DFT results

compound, space group, system, method, computed smallest valence-to-conduction band gap at the same k-point [eV], experiment
MgCd₃Te₄ (magnesium cadmium telluride), #8, (010)-plane biaxial strain: +1.2%, HSE06@PBE, 1.771, -
Hf₃TiO₈ (hafnium titanium oxide), #115, -, DFT-PBE, 2.307, -
HgB2TiO6, R-3, -0.75% biaxial strain in the (0001) plane, SCAN, 2.864, -
hexagonal boron nitride, -, "under biaxial strain of -1.5% in the (0001) plane, other dimensions fixed", DFT (LDA), 3.610, "BN (hexagonal (layered), P63/mmc): smallest direct gap = 6.42 eV (film, 300 K, photocurrent excitation spectroscopy)"
barium disulfide (BaS₂), #15, "[100], [010] shear strain component = +2.25%", DFT-PBE, 1.572, -
wurtzite SiGe, P63mc, -1.2% uniaxial strain along [0001], GFN1-xTB (tight binding), 0.874, -
magnesium fluorozirconate (MgZrF₆), #225, at 20 GPa, HSE06@PBE, 10.14, -
hafnium zirconate (HfZrO₄), #115, -, revPBE, 4.416, -